monoclinic InCu₃O₂ [P2, monoclinic]
functional: DFT (PBE)
shortest O–X distance (X in the first shell): 1.842 angstrom
maximum distance from O to its first-shell neighbors: 1.889 angstrom

Cu3Au-type Pt₃Pb
functional: DFT (PBE)
volume per atom: 17.6 A^3/atom
observed: volume 16.71 Å³/atom (diffraction)

tetragonal NbWO₅ [I4mm, tetragonal]
functional: r2SCAN meta-GGA
remark: doubtful: it includes the strain energy of another functional's geometry
formation energy: -2.36 eV/atom

Al2SeS [R3m], at 3 GPa
functional: DFT-LDA
directionally averaged hole effective mass (harmonic mean): 0.387 m_e

B1 LiCl, +2% uniaxial strain parallel to [111]
functional: PET-MAD-S 1.6 (machine-learned potential)
remark: without LO-TO splitting
highest phonon wavenumber at q = 0 (without LO–TO splitting): 185 cm⁻¹
observed: LiCl (Fm-3m): highest zone-centre phonon 201 cm⁻¹ (film, far-infrared transmission)

monoclinic Hf₂CuAl₃ [Cm, monoclinic], -2% (001) biaxial strain
functional: DFT (PBEsol)
volume per atom: 16.2 A^3/atom

hexagonal Mo₂TiN₃ [P6̄m2, hexagonal]
functional: DFT (PBEsol)
lowest zone-center optical phonon frequency (negative if imaginary): 156.3 cm⁻¹

tetragonal NaMgAs [P4/nmm, tetragonal], +2.4% (001) biaxial strain
functional: DFT (PBE)
calculated min. direct gap: 0.888 eV

GeBiSbTe4 [R-3m], +1% uniaxial strain along [1-100]
functional: HSE03
calculated min. direct gap: 0.604 eV
observed: unstrained GeBiSbTe4 (trigonal, R-3m): band gap 0.2 eV

tetragonal Hg₂SSe [P4/mmm, tetragonal]
functional: rVV10
density: 8.922 g/cm³
avg. NN distance rNN: 2.876 angstrom
cell parameter a: 4.067 angstrom
length of lattice vector c: 5.764 angstrom
shortest distance between mercury and a neighbouring atom: 2.876 angstrom

monoclinic PtNi₃Ge₂Si₂ [Pm, monoclinic], +1.5% (100) biaxial strain
functional: DFT (PBE)
volume per atom: 14.0 A^3/atom

orthorhombic Hf₃Ni₂Si₃ [Cmcm, orthorhombic], +3.6% (100) biaxial strain
functional: PET-MAD-S 1.6 (machine-learned potential)
strain energy per atom: 26.46 meV per atom
mean in-plane stress (negative in compression): 7.564 GPa

calcite-type MgCO₃
functional: DFT (PBEsol)
density: 3.006 g/cm³
avg. NN distance rNN: 1.451 angstrom
cell parameter a: 4.648 angstrom
length of lattice vector c: 14.93 angstrom
⟨d⟩ from the C site to its 6 NNs: 2.123 angstrom
observed: density 2.958 g/cm³ (magnesite), a = 4.663, c = 15.015 Å (magnesite)

trigonal InGa₂Al₃N₆ [P3m1, trigonal]
functional: DFT-LDA
calculated min. direct gap: 1.263 eV

trigonal Ba₂SrTi₃O₉ [P3m1, trigonal]
functional: MACE-MPA-0+D3(BJ) (machine-learned potential)
remark: without LO-TO splitting
highest phonon wavenumber at q = 0 (without LO–TO splitting): 792 cm⁻¹

orthorhombic Pb₂ZrTiO₆ [Pmm2, orthorhombic]
functional: DFT (PBE)
formation energy: -2.41 eV/atom

orthorhombic RbAuSe [Cmcm, orthorhombic], +0.8% (100) biaxial strain
functional: PW91
volume per atom: 34.1 A^3/atom
observed: unstrained RbAuSe (Cmcm): volume 31.76 Å³/atom (diffraction)

cubic C [Fd3̄m, cubic]
functional: PBEsol+SOC
calculated min. direct gap: 5.560 eV
observed: smallest direct gap 7.3 eV (ultraviolet reflectance with Kramers-Kronig analysis)

cubic Pd₂Si [Fm3̄m, cubic]
functional: DFT-LDA
bulk modulus B0: 195 GPa

tetragonal Sr₂MgWO₆
functional: DFT (PBE)
remark: doubtful
directionally averaged hole effective mass (harmonic mean): 1.944 m_e

orthorhombic MnFeCo₃Pd₃ [Pmmm, orthorhombic], shear strain of +1.5% between the [100] and [001] directions
functional: optB88-vdW
magnetic moment: 1.36 μB/atom

rhombohedral YLuSe₂F₂ [R3̄m, rhombohedral], -1.6% (0001) biaxial strain
functional: DFT (PBE)
εs: 15.9

B2 NbRu [Pm3̄m, cubic]
functional: DFT (PBE)
volume per atom: 15.9 A^3/atom
observed: volume 16.14 Å³/atom (diffraction)

c-HfO₂, at 12 GPa
functional: HSE06 hybrid DFT
calculated min. direct gap: 5.559 eV
observed: HfO2 (phase not stated) at ambient pressure: smallest direct gap 5.9 eV